Computed values

* CuSnCd2O4 (Imm2): r2SCAN volumetric mass density 6.248 g/cm3, nearest-neighbor distance averaged over all atoms 2.049 Å, lattice parameter a 5.602 Å, b-axis lattice constant 5.823 Å, length of lattice vector c 7.678 Å, average Cu-site bond length (4 nearest neighbors) 1.940 Å
* Co2LaGe2 (I4/mmm): PBEsol volumetric mass density 8.074 g/cm3, nearest-neighbor distance averaged over all atoms 2.492 Å, lattice parameter a 3.997 Å, length of lattice vector c 10.35 Å, average La-site bond length (16 nearest neighbors) 3.211 Å [measured: a = 4.11, c = 10.26 Å (powder X-ray diffraction)]
* GaAg2Mn (P4/mmm): PBEsol volumetric mass density 9.147 g/cm3, nearest-neighbor distance averaged over all atoms 2.749 Å, lattice parameter a 3.887 Å, length of lattice vector c 4.090 Å, average Ag-site bond length (12 nearest neighbors) 2.797 Å
* WMgSe4 (P2/c): r2SCAN volumetric mass density 6.123 g/cm3, nearest-neighbor distance averaged over all atoms 2.459 Å, lattice parameter a 5.928 Å, b-axis lattice constant 7.591 Å, length of lattice vector c 6.317 Å, ∠(a, c) of the conventional cell 90.64 degrees
* LiAuS (Cmcm): PBEsol volumetric mass density 6.874 g/cm3, nearest-neighbor distance averaged over all atoms 2.353 Å, lattice parameter a 4.693 Å, b-axis lattice constant 6.441 Å, length of lattice vector c 7.543 Å, average Li-site bond length (3 nearest neighbors) 2.471 Å
* MnSi6 (Cmcm): r2SCAN volumetric mass density 3.971 g/cm3, nearest-neighbor distance averaged over all atoms 2.390 Å, lattice parameter a 7.562 Å, b-axis lattice constant 5.550 Å, length of lattice vector c 8.905 Å, average Si-site bond length (11 nearest neighbors) 2.671 Å
* ordered Cs2.5K0.5P (P-6m2): r2SCAN volumetric mass density 3.590 g/cm3, nearest-neighbor distance averaged over all atoms 3.608 Å, lattice parameter a 6.036 Å, length of lattice vector c 11.22 Å, average P-site bond length (11 nearest neighbors) 3.789 Å
* Ba2MnWO6 (I4/mmm): PBEsol (remark: not the ground state) volumetric mass density 7.503 g/cm3, nearest-neighbor distance averaged over all atoms 2.142 Å, lattice parameter a 5.745 Å, length of lattice vector c 8.173 Å, average Ba-site bond length (8 nearest neighbors) 2.879 Å
* SrLa2Ag3Au3 (P-62m): r2SCAN volumetric mass density 9.487 g/cm3, nearest-neighbor distance averaged over all atoms 2.929 Å, lattice parameter a 8.242 Å, length of lattice vector c 3.808 Å, average Au-site bond length (3 nearest neighbors) 2.748 Å
* CaRbH3 (Pm-3m), +2.4% biaxial strain in the (001) plane: HSE06 volumetric mass density 2.212 g/cm3, nearest-neighbor distance averaged over all atoms 2.470 Å, shortest center-to-vertex distance in the Rb coordination polyhedron 3.227 Å, first-shell Rb bond distance (max.) 3.280 Å, out-of-plane strain ε_⊥ for the (001) orientation -0.988 %
* Pt4PdCo2 (I4mm): PBEsol volumetric mass density 17.28 g/cm3, nearest-neighbor distance averaged over all atoms 2.624 Å, lattice parameter a 2.699 Å, length of lattice vector c 26.51 Å, average Pt-site bond length (12 nearest neighbors) 2.720 Å
* Sr2BaNbO6 (C2/m): r2SCAN volumetric mass density 5.061 g/cm3, nearest-neighbor distance averaged over all atoms 2.151 Å, lattice parameter a 10.39 Å, b-axis lattice constant 6.058 Å, length of lattice vector c 6.130 Å, ∠(a, c) of the conventional cell 121.4 degrees
* RhCaC (P42/mmc): r2SCAN volumetric mass density 5.128 g/cm3, nearest-neighbor distance averaged over all atoms 2.135 Å, lattice parameter a 3.840 Å, length of lattice vector c 6.806 Å, average C-site bond length (2 nearest neighbors) 1.920 Å
* Rb4CuAgP2 (Cm): HSE06 volumetric mass density 3.859 g/cm3, nearest-neighbor distance averaged over all atoms 2.914 Å, lattice parameter a 14.59 Å, b-axis lattice constant 10.40 Å, length of lattice vector c 9.850 Å, ∠(a, c) of the conventional cell 96.29 degrees
* PbNiK2O4 (P2/m): r2SCAN volumetric mass density 6.070 g/cm3, nearest-neighbor distance averaged over all atoms 2.264 Å, lattice parameter a 5.559 Å, b-axis lattice constant 3.326 Å, length of lattice vector c 6.308 Å, ∠(a, c) of the conventional cell 106.8 degrees
* TiMgInCl6 (P312): PBEsol volumetric mass density 2.806 g/cm3, nearest-neighbor distance averaged over all atoms 2.493 Å, lattice parameter a 6.378 Å, average Mg-site bond length (6 nearest neighbors) 2.488 Å
* UK2Br6 (Fm-3m): PBEsol volumetric mass density 4.247 g/cm3, nearest-neighbor distance averaged over all atoms 2.977 Å, lattice parameter a 10.76 Å, average K-site bond length (12 nearest neighbors) 3.803 Å
* AuC6F5 (Cmcm): HSE06+D3 volumetric mass density 3.722 g/cm3, nearest-neighbor distance averaged over all atoms 1.408 Å, lattice parameter a 10.45 Å, b-axis lattice constant 11.28 Å, length of lattice vector c 5.512 Å, average Au-site bond length (2 nearest neighbors) 2.148 Å
* ZrV2WN2 (I-4m2): r2SCAN volumetric mass density 9.478 g/cm3, nearest-neighbor distance averaged over all atoms 2.105 Å, lattice parameter a 6.174 Å, length of lattice vector c 14.89 Å
* Pt5ScSb (P4/mmm): r2SCAN volumetric mass density 15.66 g/cm3, nearest-neighbor distance averaged over all atoms 2.722 Å, lattice parameter a 4.023 Å, length of lattice vector c 7.479 Å, average distance from the Pt site to its first coordination shell 2.803 Å
* Ta6Al2HfC6 (Immm): r2SCAN volumetric mass density 12.01 g/cm3, nearest-neighbor distance averaged over all atoms 2.144 Å, lattice parameter a 4.355 Å, b-axis lattice constant 9.297 Å, length of lattice vector c 9.497 Å, average Al-site bond length (4 nearest neighbors) 2.172 Å
* Al6WNb (Cmmm): r2SCAN volumetric mass density 5.945 g/cm3, nearest-neighbor distance averaged over all atoms 2.676 Å, lattice parameter a 5.395 Å, b-axis lattice constant 16.23 Å, length of lattice vector c 8.397 Å, average W-site bond length (12 nearest neighbors) 2.778 Å
* ordered In0.5Al1.5AsBi (P3m1): r2SCAN volumetric mass density 5.540 g/cm3, nearest-neighbor distance averaged over all atoms 2.607 Å, lattice parameter a 4.294 Å, length of lattice vector c 14.33 Å, average Bi-site bond length (4 nearest neighbors) 2.741 Å
* PdTaHf2Si4 (Pmm2): r2SCAN volumetric mass density 9.737 g/cm3, nearest-neighbor distance averaged over all atoms 2.565 Å, lattice parameter a 3.849 Å, b-axis lattice constant 6.917 Å, length of lattice vector c 4.846 Å, average Pd-site bond length (6 nearest neighbors) 2.497 Å
* IrCo3N (Pm-3m): PBEsol volumetric mass density 12.30 g/cm3, nearest-neighbor distance averaged over all atoms 2.017 Å, lattice parameter a 3.726 Å, average Co-site bond length (2 nearest neighbors) 1.863 Å
* BiLuH2O2S2 (Pm): HSE06 volumetric mass density 6.180 g/cm3, nearest-neighbor distance averaged over all atoms 1.750 Å, lattice parameter a 5.553 Å, b-axis lattice constant 3.874 Å, length of lattice vector c 6.590 Å, ∠(a, c) of the conventional cell 114.0 degrees
* InAgMg5 (P4/mmm): r2SCAN volumetric mass density 3.728 g/cm3, nearest-neighbor distance averaged over all atoms 2.864 Å, lattice parameter a 4.611 Å, length of lattice vector c 7.213 Å, average Ag-site bond length (8 nearest neighbors) 2.771 Å
* Cd3Mg3TeS3Se2 (Cm): r2SCAN volumetric mass density 4.092 g/cm3, nearest-neighbor distance averaged over all atoms 2.530 Å, lattice parameter a 18.39 Å, b-axis lattice constant 4.246 Å, length of lattice vector c 8.466 Å, ∠(a, c) of the conventional cell 103.5 degrees
* ScSr4Ba (Amm2): r2SCAN volumetric mass density 2.959 g/cm3, nearest-neighbor distance averaged over all atoms 3.994 Å, lattice parameter a 6.747 Å, b-axis lattice constant 12.31 Å, length of lattice vector c 7.201 Å, average Sc-site bond length (12 nearest neighbors) 4.098 Å
* Lu2SSe2 (C2/m), C2/m order: HSE06 volumetric mass density 6.660 g/cm3, nearest-neighbor distance averaged over all atoms 2.728 Å, lattice parameter a 6.721 Å, b-axis lattice constant 12.51 Å, length of lattice vector c 6.729 Å, ∠(a, c) of the conventional cell 107.8 degrees
* AlSb (P63/mmc): PBEsol volumetric mass density 5.337 g/cm3, nearest-neighbor distance averaged over all atoms 2.851 Å, lattice parameter a 4.094 Å, length of lattice vector c 6.378 Å, d_min(Al–any atom) 2.851 Å [measured: AlSb (F-43m): density 4.26 g/cm³ (300 K)]
* Ca2Hf2ZrO8 (C2/m): r2SCAN volumetric mass density 5.928 g/cm3, nearest-neighbor distance averaged over all atoms 2.106 Å, lattice parameter a 11.32 Å, b-axis lattice constant 6.431 Å, length of lattice vector c 5.415 Å, ∠(a, c) of the conventional cell 111.1 degrees